Simulation summary

We ran MACE-MPA-0 (machine-learned potential) on L12 TiCo3 (space group Pm-3m) (-3.6% biaxial strain in the (111) plane, other dimensions held) (remark: without LO-TO splitting) and found that its maximum zone-center phonon frequency (no LO-TO splitting) is 326 cm-1.
We ran DFT-r2SCAN on RuPdNi2 (space group P4/mmm) (on the lattice of MnPdNi2) (remark: doubtful: the cells may be in different spin or electronic states, so their differences needn't come from the stated change; without LO-TO splitting) and found that its maximum zone-center phonon frequency (no LO-TO splitting) is 256 cm-1.
When hexagonal GaInO$_3$ (space group P6$_3$/mmc, #194) is calculated with DFT-PBEsol (remark: without LO-TO splitting), the maximum zone-center phonon frequency (no LO-TO splitting) is 650 cm-1.
We ran DFT-PBEsol on Cl$_2$FK (space group P4/mmm, #123) (on the lattice of RbCl2F) (remark: without LO-TO splitting) and found that its maximum zone-center phonon frequency (no LO-TO splitting) is 439 cm-1.
We ran MACE-MPA-0 (machine-learned potential) on Ba$_2$O$_2$Te (space group C2/m, #12) (remark: without LO-TO splitting) and found that its maximum zone-center phonon frequency (no LO-TO splitting) is 887 cm-1.
As measured, unstrained SiO2 (rutile (stishovite), P42/mnm) has a highest zone-centre phonon of 967 cm⁻¹ (Raman scattering). When moganite (SiO2) (space group C2/c) (+3% biaxial strain in the (100) plane, other dimensions held) is calculated with DFT-PBEsol (remark: without LO-TO splitting), the maximum zone-center phonon frequency (no LO-TO splitting) is 1178 cm-1.
When GePdTi (space group P$\bar{6}$2m, #189) (+1% uniaxial strain along [11-20]) is calculated with DFT-PBEsol (remark: without LO-TO splitting), the maximum zone-center phonon frequency (no LO-TO splitting) is 265 cm-1.
When Mo$_3$N (space group P6$_3$22, #182) is calculated with DFT-HSE06 (remark: without LO-TO splitting), the maximum zone-center phonon frequency (no LO-TO splitting) is 621 cm-1.
When CN$_3$Nb$_2$Ti$_2$ (space group Imm2, #44) is calculated with DFT-PBEsol (remark: without LO-TO splitting), the maximum zone-center phonon frequency (no LO-TO splitting) is 670 cm-1.
We ran DFT-r2SCAN on indium gallium aluminum phosphide (In2GaAlP4) (space group Amm2, #38) (remark: without LO-TO splitting) and found that its maximum zone-center phonon frequency (no LO-TO splitting) is 416 cm-1.
When C$_2$Si$_2$TiW$_3$ (space group P3m1, #156) is calculated with DFT-PBEsol (remark: without LO-TO splitting), the maximum zone-center phonon frequency (no LO-TO splitting) is 671 cm-1.
We ran DFT-PBEsol on delafossite ScCuO2 (space group R-3m) (+1% biaxial strain in the (11-20) plane) (remark: without LO-TO splitting) and found that its maximum zone-center phonon frequency (no LO-TO splitting) is 675 cm-1.
When Sc2In2AlN5 (space group R3m) (at 4 GPa) is calculated with DFT-PBEsol (remark: without LO-TO splitting), the maximum zone-center phonon frequency (no LO-TO splitting) is 671 cm-1.
When Cd$_2$Co$_4$InMn (space group Pmmm, #47) is calculated with DFT-PBEsol (remark: without LO-TO splitting), the maximum zone-center phonon frequency (no LO-TO splitting) is 268 cm-1.
We ran DFT-PBEsol on K2CdSnBi2 (space group P3m1) (on the lattice of K2PbSnBi2) (remark: without LO-TO splitting) and found that its maximum zone-center phonon frequency (no LO-TO splitting) is 166 cm-1.
We ran DFT-r2SCAN on AlCuTiZn (space group Pmmm, #47) (on the lattice of TiAuZnAl) (remark: without LO-TO splitting) and found that its maximum zone-center phonon frequency (no LO-TO splitting) is 324 cm-1.